Calculated properties

Within PET-MAD-S 1.6+D3(BJ) (machine-learned potential), SrTeO4 (strontium tellurate) in P2/c (remark: without LO-TO splitting) is found to have a highest zone-center phonon of 795 cm⁻¹.
Ca3Al in Pm-3m was studied in WC, where its volume equals 30.8 Å³ per atom.
Hf2TiTe6 in P-3m1 was studied in r2SCAN+D3(BJ), where its formation energy equals -0.92 eV per atom.
Within LDA, Y2CuGa in Fm-3m is found to have a computed band gap of 0.00 eV.
Within PBEsol, BaZnGe in P63/mmc ((0001) plane strained biaxially by +2.4%) is found to have a volume of 27.4 Å³ per atom. As measured, unstrained BaZnGe (P63/mmc) has a volume of 27.68 Å³/atom (diffraction).
Within PBEsol, TaVRu2 in P4/mmm is found to have a lowest optical phonon at the zone centre (negative if imaginary) of 99.87 cm⁻¹.
HfTiAu2 in P4mm (-2.25% (001) biaxial strain, out-of-plane dimension fixed) was studied in PBEsol, where its density of states within about 0.2 eV of the Fermi level equals 0.493 states/eV per atom, its mean Fermi velocity equals 4.547 10⁵ m/s, its energy relative to the unstrained cell equals 20.21 meV/atom and its mean in-plane stress, positive in tension equals -8.692 GPa.
VCuAl in P4/nmm was studied in r2SCAN+SOC, where its density of states within about 0.2 eV of the Fermi level equals 0.461 states/eV per atom.
FrBe2BO3F2 in R32 was studied in PBEsol, where its elastic constant C13 equals 26.62 GPa, its elastic constant C33 equals 46.35 GPa, its elastic constant C44 equals 19.91 GPa, its Poisson's ratio (Hill average) equals 0.247, its longitudinal speed of sound in a polycrystal equals 4.835 km/s and its transverse speed of sound in a polycrystal equals 2.804 km/s.
CaLa2ZrO6 in R3 was studied in r2SCAN, where its lowest optical phonon at the zone centre (negative if imaginary) equals 113.3 cm⁻¹, its mean electronic relative permittivity equals 4.197, its long-wavelength refractive index (mean over directions) equals 2.049 and its birefringence (extraordinary less ordinary index) equals -0.063.
Au2HgGeTe4 in I-42m was studied in HSE06, where its formation energy equals -0.13 eV per atom.
Zn2MnI6 in P-31m was studied in HSE06, where its magnetic moment equals 0.56 μB per atom.